Simulation summary

| compound | symmetry | case | method | remark | result | measured |
|---|---|---|---|---|---|---|
| Co₆IrPd₃ | Pm | - | SevenNet-0 (machine-learned potential) | - | heat of formation 0.11 eV per atom | - |
| diamond cubic Si | Fd3̄m | (001) surface plane, 10.9 Å film with H-terminated surfaces | r2SCAN meta-GGA | - | CBM depth below vacuum 3.78 eV | - |
| In2GaP2Sb | P3m1 | (11-20) surface, 8.5 Å film | PET-MAD-S 1.6 (machine-learned potential) | - | surface formation energy 0.47 J/m^2 | - |
| Co₆MoTa | P4/mmm | titanium incorporated on the tantalum sublattice (Ti_{Ta}), site fraction 1/4 | r2SCAN meta-GGA | - | mean density of states in a window of roughly ±0.4 eV centred on E_F 0.795 states/eV per atom | - |
| AlInN₂ | Pna2₁ | (100) surface plane, t_film = 14.3 Å | DFT (PBEsol) | - | valence band maximum below the vacuum level 5.36 eV | - |
| roquesite (CuInS₂) | - | (110) surface plane, t_film = 3.9 Å | DFT-LDA | - | CBM depth below vacuum 4.06 eV | CuInS2 (chalcopyrite, I-42d): electron affinity = 4.04 eV |
| chalcopyrite GeP₂Zn | - | (110) surface plane, t_film = 7.8 Å | SevenNet-0 (machine-learned potential) | - | surface formation energy 0.61 J/m^2 | - |
| BiSbSeTe₂ | R3m | nanosheet, 2 monolayers | r2SCAN meta-GGA | - | theoretical minimum direct energy gap 0.640 eV | - |
| Y3TaO7 | Cmcm | - | r2SCAN meta-GGA | - | volume per atom 13.1 Å3/atom | Y3TaO7 (C2221): volume = 13.17 Å³/atom (diffraction) |
| Mn | Im3̄m | - | DFT (PBEsol) | doubtful | unit-cell edge length a 2.748 angstrom; ρ_calc 8.789 g cm⁻³; nearest-neighbor distance averaged over all atoms 2.380 angstrom; mean bond length at the Mn site for 8-fold coordination 2.380 angstrom | Mn (I-43m): density = 7.43 g/cm³ |
| B1 ClLi | - | (001) surface plane, t_film = 12.8 Å | DFT (PBEsol) | doubtful | minimum interatomic distance 2.438 angstrom | - |
| In | I4/mmm | - | r2SCAN meta-GGA | - | mean density of states in a window of roughly ±0.2 eV centred on E_F 0.462 states/eV per atom; average band velocity magnitude at E_F 15.35 10⁵ m/s | - |
| Cu₂LiP₂ | I4/mmm | - | DFT (PBE) | - | heat of formation -0.33 eV per atom | - |
| Mg₃S₃SeZn | Pmm2 | - | DFT (PBEsol) | doubtful | hole effective mass (harmonic mean over directions) 0.597 m_e | - |
| SnGeO4 | Cmmm | - | HSE06@PBE | - | theoretical E_g 2.38 eV | - |
| YScAl4N6 | Pm | - | DFT (PBEsol) | - | volume per atom 9.9 Å3/atom | - |
| Si₂Sn | I4/mmm | neutral silicon-site vacancy (V_{Si}), 27-atom simulation cell | DFT (PBEsol) | - | mean radial displacement of the defect's first coordination shell (positive outward) 0.259 angstrom; max. displacement of host atoms 0.369 angstrom | - |
| Be₂CCaS | P3m1 | arsenic incorporated on the sulfur sublattice (As_{S}), at a (0001) biaxial strain of +1.2% (ordered structure's axes), site fraction 1/6 | DFT (PBE) | - | unit-cell edge length a 3.473 angstrom; lattice parameter c 6.374 angstrom; mean distance between the dopant and its 4 nearest neighbours 2.273 angstrom; relative variation of the volume per atom 0.748 % | - |
| Bi₂SnZn | R3m | (112̄0) surface plane, t_film = 4.6 Å | PBE+D3(BJ) | - | valence band maximum below the vacuum level 4.24 eV | - |
| GeSbScSe₅Sn | P3m1 | - | rVV10 | - | heat of formation -0.68 eV per atom | - |
| Ge₉N₁₆Si₃ | P1 | tin incorporated on the germanium sublattice (Sn_{Ge}) (site 2 of 9), site fraction 1/9 | DFT (PBE) | - | unit-cell edge length a 5.969 angstrom; lattice parameter b 8.227 angstrom; lattice parameter c 8.227 angstrom; mean distance between the dopant and its 4 nearest neighbours 2.016 angstrom; relative variation of the volume per atom 2.535 % | - |
| CdTi | P4/nmm | (100) surface plane, t_film = 7.2 Å | DFT (PBEsol) | - | electron work function 3.76 eV | - |
| BiSbTe₃ | Immm | (100) surface plane, t_film = 6.8 Å | DFT (PBE) | - | electron work function 4.51 eV | - |
| Fe₂Li₂PSb | P4mm | - | DFT (PBE) | - | theoretical E_g 0.00 eV | - |
| NiAl | R-3m | Cd substituting for Al, 1 in 16 | PET-OMAD-S (machine-learned potential) | - | ΔE_sub 1.41 eV | - |
| Ge₂Si | I4̄m2 | - | revPBE | - | theoretical E_g 0.55 eV | - |
| MoNi₄Ti | F4̄3m | neutral titanium-site vacancy (V_{Ti}), 24-atom simulation cell | DFT (PBEsol) | - | mean density of states in a window of roughly ±0.4 eV centred on E_F 1.452 states/eV per atom; electron spin polarization in an energy window around E_F 0.52 %; total spin moment per cell 3.597 Bohr magnetons; largest single-site spin moment (m_max) 0.229 Bohr magnetons | - |
| S₄SnV | C2/m | - | r2SCAN+rVV10 | - | mean density of states in a window of roughly ±0.2 eV centred on E_F 0.469 states/eV per atom; electron spin polarization in an energy window around E_F 74.85 %; largest single-site spin moment (m_max) 1.226 Bohr magnetons | - |
| Hg₂IP | R3m | nanosheet, 1L nanosheet | vdW-DF-cx | - | heat of formation -0.11 eV per atom | - |
| orthorhombic AsCa₃N | - | - | rev-vdW-DF2 | - | theoretical E_g 0.79 eV | - |
| InNaO₂ | R3̄m | (101̄0) surface plane, t_film = 4.7 Å | WC | - | electron work function 4.19 eV | - |
| CdSe | Fm-3m | - | DFT (PBE) | - | unit-cell edge length a 5.748 angstrom | - |